First-principles data

- VMo2Si in P42/mmc: vdW-DF-cx volume 13.9 Å³ per atom
- Fe5V(PO4)6 in R3, rhombohedral: r2SCAN+U density 3.47 g/cm³, energy above competing phases 26 meV/atom
- YSc2Mo4Ge2Si2 in Immm: r2SCAN energy above competing phases 118 meV/atom, states at Fermi level 0.56 per eV per atom
- chromium telluride (CrTe2) in P-3m1, trigonal: r2SCAN+rVV10 (remark: the magnetic order is undecided) largest atomic moment 3.15 μB, magnetisation 0.00 T, size of the spin polarisation at Fermi level 0.00 %, lead of parallel spins over the best other order -21 meV per magnetic atom [measured: CrTe2 (1T, P-3m1): saturation moment per atom = 1 μB (film, 5 K, approximate, 7 monolayers thick, MBE-grown, XMCD)]
- lanthanum terbium iridium oxide (La16TbIr15O48) in P1, triclinic, (001) slab: r2SCAN (remark: perhaps lowered by a distortion) surface energy 1.40 J/m²
- Sr8Cu4(NO4)(AsO4)7 in Pm, monoclinic: r2SCAN+U net moment 0.00 μB per atom
- 1T-CoTe2: r2SCAN+rVV10 energy of formation -0.17 eV per atom [measured: CoTe2 (Pnnm): formation enthalpy = -19.5 kcal/mol (measured at 603-723 K, corrected to 298 K with estimated heat capacity change, emf cell)]
- barium lutetium sulfide (BaLu2S4) in Pnma, orthorhombic: HSE06 calculated band gap 2.60 eV
- BiSb3O6 in P-1: r2SCAN shear modulus 25 GPa, Young's modulus 57 GPa
- K2VSbSe2S3 in P21/m, monoclinic: r2SCAN+rVV10 density 3.22 g/cm³, energy above competing phases 45 meV/atom, cohesive energy 3.67 eV/atom
- RbLaO2 in P63/mmc: r2SCAN+rVV10 volume 19.5 Å³ per atom [measured: RbLaO2 (R-3m): volume = 19.82 Å³/atom (diffraction)]
- Rb17BaMg9OF35 in I4mm, tetragonal: derived from HSE06, and from the study of self-trapping (r2SCAN+rVV10, with the carrier's self-interaction removed) calculated band gap less the depth of the self-trapped hole's level 2.65 eV
- Sr3B2N4 in P212121, orthorhombic: r2SCAN bulk modulus 70 GPa
- Cu2O in Cccm: r2SCAN+U+rVV10 volume 13.1 Å³ per atom [measured: Cu2O (Pn-3m): volume = 12.97 Å³/atom (diffraction)]
- europium ruthenium hydride (Eu2RuH6) in Fm-3m, cubic: PBEsol energy to lift an f electron into the empty bands, in the Hubbard-I limit 1.3 eV
- hexagonal Laves phase ZrAl2, (11-20) slab: r2SCAN work function 4.28 eV